Crystal; Symmetry; Case; Method; Remark; Result; observed
orthorhombic Al1 Ga3 N2 P2; Cmm2; +1.2% biaxial strain in the (001) plane; DFT-PBEsol; -; volume 15.4 Å³/atom; -
monoclinic intermetallic RuIr5; C2/m; -1.2% uniaxial strain along [001]; MACE-MPA-0 (machine-learned potential); -; volume 14.2 Å³/atom; -
tetragonal indium scandium nitride InSc3N4; P4/mmm; on the lattice of YSc3N4; PET-OMat-S (machine-learned potential); -; "elastic constant C44 130.3 GPa; Poisson's ratio (Hill average) 0.214; longitudinal speed of sound in a polycrystal 7.713 km/s; transverse speed of sound in a polycrystal 4.655 km/s; elastic Debye temperature 661.8 K"; -
hexagonal indium gallium aluminum oxide In2GaAlO6; P-6m2; +3% uniaxial strain along [0001]; DFT-PBE; -; mean transverse strain -0.814 %; -
monoclinic K2 Nb1 O6 Sb1; Pm; -; SevenNet-l3i5 (machine-learned potential); -; formation energy -1.99 eV/atom; -
trigonal barium zirconium tin oxide Ba3Zr2SnO9; P-3m1; -; rigid-ion Morse (force field); -; volume 14.5 Å³/atom; -
cubic spinel CdIn2O4; -; -; LDA (VWN); -; calculated band gap 0.77 eV; -
rutile-type FeF2; -; on the lattice of MnF2; DFT-PBEsol; -; mean distance from the Fe site to its 6 nearest neighbours 2.120 Å; -
BIBO (BiB3O6); -; -1.6% uniaxial strain along [001]; DFT-PBEsol; doubtful; lattice constant b 5.175 Å; BiB3O6 (C2): a = 7.12, b = 4.995, c = 6.508 Å (four-circle X-ray diffraction, on the paper's own axes)
monoclinic tin platinum sulfide SnPtS4; P2/m; -; PBE+D3(BJ); -; "density 6.097 g/cm³; mean distance to the nearest neighbour 2.430 Å; lattice constant a 5.298 Å; lattice constant b 3.632 Å; lattice constant c 6.257 Å; β of the conventional cell 90.77 °"; -
rhombohedral C7 Si6 Sn1; R3m; -; DFT-PBE; -; electron effective mass 0.44 m_e; -
monoclinic Hf1 Mo1 O8 Ti1 Zr1; P2; -; DFT-HSE06; -; largest spin moment on one atom 1.655 μB; -
Sr2ZrTiO6; P4/mmm; -; mBJ; -; calculated band gap 3.36 eV; -
cubic intermetallic ZrCo2; Fd-3m; -; MACE-MPA-0 (machine-learned potential); -; formation energy -0.31 eV/atom; formation enthalpy -107 kJ/mol (298 K, direct synthesis calorimetry)
monoclinic Ge1 O5 Sr1 Ti1; P2_1/c; +2.4% biaxial strain in the (001) plane; DFT-PBEsol; -; "energy relative to the unstrained cell 9.446 meV/atom; mean in-plane stress, positive in tension 4.799 GPa"; -
trigonal Ga1 In3 Se3 Te1; P3m1; at 1 GPa; PBE+D3(BJ); doubtful: the gap is so narrow that the bands may be crossed or inverted; calculated smallest direct gap 0.101 eV; -